Compound; Space group; Case; Theory; Remark; Result; measured
In6PAs5; No. 6; -; PBE+D4; -; volume 28 Å³ per atom; -
CaPbZrTiO6; Pmm2; -; MACE-MPA-0 (machine-learned potential); doubtful: it relaxed to a cell whose proportions differ from the given one's by over 8%; volume 15 Å³ per atom; -
Pt7NiGeSi7; No. 6; under uniaxial strain of -1.2% in the [010] direction; PBE; -; "first-shell Si bond distance (max.) 2.928 Å; mean transverse normal strain 0.433 %"; -
InAl2N3; No. 156; -; PBE0@PBE; -; calculated direct gap E_g,dir 2.967 eV; -
HMnO2; No. 31; -; r2SCAN; not the ground state; calculated bandgap 0.4 eV; -
Mg2SeSO2; No. 160; -; PW91; -; DOS near E_F (about ±0.2 eV) 0.235 states/eV per atom; -
rock-salt NbC; No. 225; -; PET-OMAD-S (machine-learned potential); -; bulk elastic modulus 265 GPa; bulk modulus 281 GPa (powder, synchrotron X-ray diffraction in a diamond anvil cell to 38 GPa)
CdMgSSe; No. 156; (0001)-plane biaxial strain: +1.5%, cell clamped out of plane; revTPSS; -; "E_strain 4.001 meV atom⁻¹; avg. in-plane stress (+ = tension) 1.675 GPa"; -